Calculated properties

Compound, Space group, System, lab value, Functional, Remark, Result
Pb4SnSe4Te, Cm, "(010) surface, 8.7 Å film", "bulk Pb4SnSe4Te (alloy, Fm-3m): band gap = 0.14 eV (300 K, handbook value)", HSE06, -, calculated band gap 1.41 eV
tetragonal HfSiTa, I4/mmm, -, -, PBEsol, -, lowest optical phonon at the zone centre (negative if imaginary) 101.1 cm⁻¹
monoclinic AgAuPt3, Cm, -, -, r2SCAN, doubtful: it includes the strain energy of another functional's geometry, energy of mixing from Pt3Au2 and Pt3Ag2 in the R-3m structure -11.02 meV/atom
SrPd4Ag, F-43m, "Ba substituting for Sr, 1 in 4", -, MS1, -, density of states within about 0.4 eV of the Fermi level 0.626 states/eV per atom
tetragonal Ge2RhYZn, I-4m2, "(100) surface plane, t_film = 6.0 Å", -, PBEsol, -, work function 4.26 eV
rhombohedral ordered Mg0.5Cd0.5Te, R3m, -, -, HSE06, -, calculated widest gap near the Fermi level 2.089 eV; calculated gap between filled and empty levels 2.089 eV
HfCoNiSi3, R3m, "Al substituting for Ni, 1 in 4", -, r2SCAN, -, lattice constant a 3.872 Å; lattice constant c 20.03 Å; mean distance from the doped site to its 7 nearest neighbours 2.596 Å; change in volume per atom 0.119 %
tetragonal Cr2Ga4Sc, I4/mmm, -, -, MACE-MPA-0 (machine-learned potential), -, shear modulus (Hill average) 60.34 GPa; Young's modulus (Hill average) 152.4 GPa; elastic constant C11 182.4 GPa; elastic constant C12 115.6 GPa; elastic constant C13 53.81 GPa; elastic constant C33 167.6 GPa
MgSc2Sn, P4/mmm, -, -, MS-B86bl, -, density of states within about 0.4 eV of the Fermi level 0.926 states/eV per atom
rhombohedral As4Ga4InN, R3m, "point defect Vac_Ga× (site 1 of 4), 40-atom cell, chemical potentials of the pure elements", -, SCAN+rVV10, doubtful: it includes the strain energy of another functional's geometry, formation energy 3.14 eV
monoclinic C8HfTa3V4, Pm, "point defect W_V (site 2 of 4), 1 out of 8", -, r2SCAN, -, substitution energy 1.18 eV
rhombohedral Al3In2P3Sb2, R3m, "(11-20) surface plane, t_film = 4.2 Å", -, LDA, doubtful: it includes the strain energy of another functional's geometry, surface energy 0.55 J/m2